When pentasodium triphosphate [C2/c, #15] is calculated with DFT (r2SCAN), the atomic volume is 13 Å³ per atom. When it is measured, the volume is 13.08 Å³/atom (diffraction). When ZnMnF₆ [R-3, #148] is calculated with hybrid DFT (HSE06), the atomic volume is 12 Å³ per atom. We ran r²SCAN+rVV10 on xenon(II) fluoride nitrate [P2₁/c, #14] and found that its atomic volume is 16 Å³ per atom. We ran DFT (r2SCAN) on SrTi₇Co₁₆Ge₈ [Fm-3m, #225] and found that its atomic volume is 13 Å³ per atom. When Sr₂₆CaO₂₇ [Fm-3m, #225] is calculated with r²SCAN0, the atomic volume is 17 Å³ per atom. When WCd₁₁As₂₄ [C222, #21] is calculated with r²SCAN+rVV10, the atomic volume is 25 Å³ per atom. When Y₇Mn₈SbTe₈O₄₈ [P-1, #2] is calculated with r²SCAN+U, the atomic volume is 12 Å³ per atom. When Fe₅Si [Immm, #71] is calculated with DFT (r2SCAN), the atomic volume is 11 Å³ per atom. We ran DFT (r2SCAN) on Zr₂Ni₂Pb [Cmmm, #65] and found that its atomic volume is 18 Å³ per atom. We ran PBE0 on Ba₈Sr₂₃TiO₃₂ [Pmmm, #47] and found that its atomic volume is 18 Å³ per atom. When Ga3Se4 [R-3m] is calculated with r²SCAN+rVV10, the atomic volume is 21 Å³ per atom. We ran rev-vdW-DF2 on SrSn₂Br₆ [C2/m, #12] and found that its atomic volume is 32 Å³ per atom. We ran DFT (r2SCAN) on Pd₁₂ZnBi₃ [P4/mmm, #123] and found that its atomic volume is 17 Å³ per atom. We ran r²SCAN+rVV10 on β-tin germanium [I4₁/amd, #141] and found that its atomic volume is 18 Å³ per atom. In the lab, Ge (Fd-3m) shows a volume of 22.63 Å³/atom (298 K, diffraction). When Fe₃Zn₄ [P6₃/m, #176] is calculated with DFT (r2SCAN), the atomic volume is 13 Å³ per atom. We ran DFT (r2SCAN) on Gd3WO6(BO3) [P63] and found that its atomic volume is 12 Å³ per atom.